Ba(H2PO2)2 (Ccce): theory against experiment

### Volume
| source | value | notes |
|---|---|---|
| r2SCAN+rVV10 | 13.12 Å³/atom | calculated |
| rev-vdW-DF2 | 13.27 Å³/atom | calculated |
| MACE-MPA-0+D3(BJ) (machine-learned potential) | 13.7 Å³/atom | calculated |
| r2SCAN+D3(BJ) | 12.95 Å³/atom | calculated |
| expt. | 13.64 Å³/atom | 296 K, diffraction |